Computed values

Compound; Symmetry; System; Functional; Remark; Ionization potential (IP) [eV]; experiment
ordered Na₀.₅Li₀.₅SbSe₂; Cm; (010)-oriented surface, film thickness 8.6 Å; HSE06@PBE; -; 5.09; -
CuPt-ordered In₀.₅Al₀.₅P; R3m; (112̄0)-oriented surface, film thickness 6.1 Å; PBE; -; 5.45; -
Al2AsSb; R3m; (11-20) surface, 12.7 Å film; PBE; -; 4.96; -
In₅GaP₆ (indium gallium phosphide); P31m; (101̄0)-oriented surface, film thickness 6.2 Å; PW91; -; 5.47; -
InSb; -; (110) film, about 9 Å thick; HSE06@PBE; -; 4.82; -
Hg2SeTe; R3m; (11-20) surface, 11.2 Å film; PBE; -; 5.01; -
ZrI2; Pmn21; sheet, 2 layers; LDA; doubtful: the result may have an error that comes from the set-up or the analysis; 4.00; -
A-La₂O₃; -; (0001)-oriented surface, film thickness 6.0 Å; HSE06@PBE; -; 6.66; -
alpha-cristobalite SiO2; P43212; (100) surface, 7.5 Å film; PBE+D3(BJ); -; 8.02; SiO2 (amorphous): ionisation energy = 9.4 eV
chalcopyrite CuInSe₂; I4̄2d; (110)-oriented surface, film thickness 8.2 Å; PBE; -; 4.99; CuInSe2 (I-42d): ionisation energy = 5.65 eV (single crystal, (011) face, photoelectron spectroscopy)
ordered GaSe₀.₅S₀.₅; -; 2D slab; LDA; doubtful; 6.12; -
Ga₆Te₅Se; -; 2D slab; PBEsol; doubtful; 5.38; -
layered perovskite KLaTiO₄; -; (100)-oriented surface, film thickness 9.5 Å; r²SCAN; -; 4.63; -
Si₂N₂O; Cmc2₁; (010)-oriented surface, film thickness 11.1 Å; PBEsol; -; 6.61; -
ordered In₀.₅Al₀.₅Sb; P3m1; (112̄0)-oriented surface, film thickness 6.7 Å; PBE0@PBE; -; 5.64; -
C; Fd3̄m; (111)-oriented surface, slab thickness 10.3 Å, H-passivated; AM05; -; 3.45; -